Computed values

Co1 Ru3 Si5 W1 (P4mm, no. 99), -1.2% biaxial strain in the (001) plane
functional: DFT-r2SCAN
calculated E_g: 0.0 eV

Zr2Pd2InP (I-42d), +2.25% biaxial strain in the (100) plane, other dimensions held
functional: DFT-PBEsol
calculated E_g: 0.4 eV

In1 Ni3 (Pm-3m, no. 221), +1.8% shear strain between [110] and [001]
functional: DFT-HSE06
calculated E_g: 0.0 eV
expt.: unstrained In1 Ni3 (P63/mmc): band gap 0 eV (a metal, no gap)

Ga1 In3 N4 (Pm-3m, no. 221)
functional: DFT-HSE06
calculated E_g: 0.0 eV

Cu2 Ga4 La3 (C2/m, no. 12)
functional: HSE12
calculated E_g: 0.0 eV

CrRu5Si4 (P4/mmm)
functional: mBEEF
remark: not the ground state
calculated E_g: 0.0 eV

Ga1 In1 S2 (P3m1, no. 156)
functional: HSEsol
calculated E_g: 1.9 eV

As1 Mg1 Rb1 (P4/nmm, no. 129)
functional: DD-r²SCANH
calculated E_g: 2.2 eV

B1 Pt4 U1 (P6/mmm, no. 191)
functional: DFT (LDA)
calculated E_g: 0.0 eV

Mo4 Nb1 Ru1 (Cmmm, no. 65)
functional: DFT-HSE06
calculated E_g: 0.0 eV

Nb2 Ni1 V1 (Ama2, no. 40), +0.8% uniaxial strain along [010]
functional: HSEsol+SOC
calculated E_g: 0.0 eV

C6H3I3 (P2_12_12_1, no. 19), at 3 GPa
functional: HSE06+D3
calculated E_g: 3.8 eV

I1 Se2 (C2/m, no. 12)
functional: r²SCAN+D3(BJ)
calculated E_g: 0.6 eV

Sr3LaTa2Fe2O12 (P1), spins alternating (001) planes
functional: DFT-HSE06
calculated E_g: 0.0 eV

Ge2 Mn2 U1 (I4/mmm, no. 139), +2.4% biaxial strain in the (001) plane
functional: HISS
calculated E_g: 0.0 eV
expt.: unstrained Ge2 Mn2 U1 (ThCr2Si2 type, I4/mmm): band gap 0 eV (a metal, no gap)

N8 Si3 Sn3 (C2, no. 5), +1.5% uniaxial strain along [001], other dimensions held
functional: DFT-r2SCAN
calculated E_g: 1.7 eV